Formula; Symmetry; Case; Functional; Remark; Result; measured
Zn4S2SeTe; R3m; -; MACE-MPA-0 (machine-learned potential); -; formation energy -0.38 eV/atom; -
RbCdSbCl6; P312; -; PET-OMat-S+D3(BJ) (machine-learned potential); -; volume 32.0 Å³/atom; -
CaIn2O4; Fd-3m; on the lattice of CaY2O4; r2SCAN+D3(BJ); -; static dielectric constant 11.4; -
YScAl2O6; R-3, No. 148; -; r²SCAN; -; electron effective mass 1.93 m_e; -
8H-SiC; -; at 6 GPa; r²SCAN; without LO-TO splitting; highest zone-center phonon 991 cm-1; SiC (3-layer polytype, F-43m) at ambient pressure: highest zone-centre phonon 795 cm⁻¹ (Raman)
Zr3WSi2; Fmm2, No. 42; -; GGA-PBEsol; -; volume 17.4 Å³/atom; -
Ni3Rh; Pm-3m, No. 221; -; LDA (VWN); -; "density of states within about 0.2 eV of the Fermi level 1.871 states/eV per atom; mean Fermi velocity 2.244 10⁵ m/s; spin polarisation near the Fermi level -36.99 %; largest spin moment on one atom 0.602 μB"; -
Hf3Mn2In; Cmmm, No. 65; -; LDA; -; density of states within about 0.2 eV of the Fermi level 0.702 states/eV per atom; -
YRu2P2; I4/mmm; -; r²SCAN; without LO-TO splitting; highest zone-center phonon 415 cm-1; -
K2NaInI4; P2/m, No. 10; -; r²SCAN; without LO-TO splitting; highest zone-center phonon 131 cm-1; -
SrCa5P3At3; Cm, No. 8; at 1.5 GPa; r²SCAN; without LO-TO splitting; highest zone-center phonon 279 cm-1; -
AgPd2Pt5; Amm2, No. 38; -; r²SCAN; -; "longitudinal speed of sound in a polycrystal 4.060 km/s; transverse speed of sound in a polycrystal 1.712 km/s; elastic Debye temperature 231.5 K"; -